Calculated properties

Within r²SCAN, Tm3ScS6 (Ia-3) is found to have a heat of formation of -2.35 eV/atom.
Ca2Os2O7 (P3121) was studied in r²SCAN, where its heat of formation equals -2.02 eV/atom.
Fr4SnTe4 (I-42m) was studied in r2SCAN+rVV10, where its heat of formation equals -0.99 eV/atom.
Mn2Co3Ga (Cmmm) was studied in r²SCAN, where its heat of formation equals -0.17 eV/atom.
Within r²SCAN, CoAl2 (Fddd) is found to have a heat of formation of -0.34 eV/atom.
Within r2SCAN+rVV10, BeGaSiP3 (P31) is found to have a heat of formation of -0.46 eV/atom.
Within HSE, T′-La2CuO4 (I4/mmm) is found to have a heat of formation of -2.73 eV/atom.
TaFeSi (Pnma) was studied in GGA-PBEsol, where its heat of formation equals -0.69 eV/atom.
Sr2Lu2O5 (P-3m1) was studied in r²SCAN, where its heat of formation equals -3.30 eV/atom.
RuVO5 (P4/nmm) was studied in r2SCAN+rVV10, where its heat of formation equals -1.53 eV/atom.
LuFeBC (Pm) was studied in r²SCAN, where its heat of formation equals -0.31 eV/atom.
Pd2PtHg5Te (P-4m2) was studied in r2SCAN+rVV10, where its heat of formation equals -0.16 eV/atom.
MgZnScAlSe5 (R3m) was studied in optB86b-vdW, where its heat of formation equals -1.08 eV/atom.
cubic dicalcium silicide was studied in r2SCAN+rVV10, where its heat of formation equals -0.54 eV/atom. Measurements on Ca2Si (Pnma) find a formation enthalpy of -168 kJ/mol (powder, 298 K, Knudsen effusion mass spectrometry and microbalance).
Ga3TiO6 (P-1) was studied in r2SCAN+U+rVV10, where its heat of formation equals -2.42 eV/atom.
In2MoO6 (C2/c) was studied in r²SCAN, where its heat of formation equals -1.94 eV/atom.